DFT (PBEsol) gives ordered AlP0.25As0.75 (Pmm2, No. 25) (remark: without LO-TO splitting) a highest phonon wavenumber at q = 0 (without LO–TO splitting) of 413 cm-1.

DFT (r2SCAN) gives GaIn6P7 (R3m, No. 160) (-0.8% biaxial strain in the (0001) plane) an effective mass of electrons of 0.11 mₑ.

DFT (r2SCAN) gives HfSi3C2Ge2 (P3m1) an electronic density of states near the Fermi level (within about 0.2 eV) of 0.282 states/eV per atom.

DFT (LDA) predicts that HfZr2S6 (P-3m1, No. 164) (-3.6% biaxial strain in the (10-10) plane) has an E(ε) − E(0) of 28.93 meV per atom and a mean in-plane normal stress in the tension-positive convention of -7.369 GPa.

HSE06@PBE gives SnSi5C6 (P3m1, No. 156) (+3% uniaxial strain along [11-20], other dimensions held) a calculated min. direct gap of 3.474 eV.

PET-MAD-S 1.6 (machine-learned potential) predicts that ordered Hg0.5Zn0.5Te (R3m, No. 160) has a volume of 32 Å^3/atom.

DFT (r2SCAN) predicts that Ba3WS6 (Fm-3m, No. 225) has a calculated min. direct gap of 0.373 eV.

SevenNet-0 (machine-learned potential) predicts that Sc2O3 (R-3, No. 148) has a volume of 13 Å^3/atom. As measured, Sc2O3 (Ia-3) has a volume of 11.96 Å³/atom (diffraction).

rev-vdW-DF2 gives ordered Ge0.5Sn0.5O (P4mm, No. 99) a bulk elastic modulus of 44 GPa.

DFT (LDA) gives TiTaO4 (P-4m2, No. 115) (on the lattice of ScTaO4) an electronic density of states near the Fermi level (within about 0.2 eV) of 0.776 states/eV per atom, a DOS spin polarization near EF of 72.51 % and a maximum local spin moment of 0.616 μB.

DFT (LDA) predicts that ordered In0.5Ga0.5S (P6_3mc, No. 186) has a C13 of 18.60 GPa, a C33 of 58.02 GPa, a C44 of 14.08 GPa and a Poisson's ratio (Hill) of 0.270.

GLLB-SC predicts that gahnite (ZnAl2O4) has an effective mass of electrons of 0.39 mₑ.

DFT (PBEsol) predicts that LaSb2FeO6 (R3, No. 146) (at 2.5 GPa) has a volumetric strain of -5.562 %.

EAM (force field) predicts that ordered W0.4Mo0.6 (C2/m, No. 12) (+1.5% uniaxial strain along [100]) has an E(ε) − E(0) of 4.028 meV per atom and a uniaxial tensile stress (negative in compression) of 5.420 GPa.

DFT (LDA) gives BiSbSTe2 (R3m) (remark: doubtful: the gap is so narrow that the bands may be inverted) a hole effective mass (harmonic mean over directions) of 0.068 mₑ.

DFT (PBEsol) predicts that perovskite LuCrO3 (at 9 GPa) (remark: not the ground state) has a maximum local spin moment of 2.268 μB. In experiments on LuCrO3 (Pnma) at ambient pressure, the ordered moment is 2.51 μB (for Cr, 4.2 K).

DFT (PBEsol) predicts that ZrTiN2 (P2/m) has an a-axis length of 5.373 Å, a cell parameter along the b axis of 3.105 Å, a c of 10.30 Å, a crystallographic density Dx of 6.554 g/cm3, an average nearest-neighbor distance ⟨dNN⟩ of 2.168 Å and a conventional-cell β of 99.95 degrees.

PET-OMat-S (machine-learned potential) gives VCuBr2F (P2/m, No. 10) (at 5 GPa) a volume of 19 Å^3/atom.

DFT (PBEsol) predicts that MnS2 (Pa-3, No. 205) (spins ferromagnetic) has an E_f of -0.6 eV per atom. Experimentally, MnS2 (hauerite, Pa-3) has a formation enthalpy of -223.8 kJ/mol (298 K).

DFT (PBEsol) gives NaAlSi (P4/nmm, No. 129) (+1.5% biaxial strain in the (001) plane) (remark: without LO-TO splitting) a highest phonon wavenumber at q = 0 (without LO–TO splitting) of 387 cm-1.

revPBE+D3(BJ) predicts that Rb4ZnPAs (R3m, No. 160) has a hole effective mass (harmonic mean over directions) of 2.002 mₑ.

DFT (PBEsol) gives Zn2SeS (P3m1) (P3m1 order with 38% unlike pairs) a volume of 21 Å^3/atom.

GFN1-xTB (tight binding) gives a sheet of WSSe (+1% biaxial strain in its plane) an E(ε) − E(0) of 2.453 meV per atom and an average in-plane stress (tensile positive) of 1.261 N/m.

DFT (PBEsol) predicts that 8H-SiC (+3% biaxial strain in the (0001) plane, other dimensions held) has a low-frequency dielectric constant of 11. In experiments on unstrained SiC (4H, P63mc), the static permittivity is 10.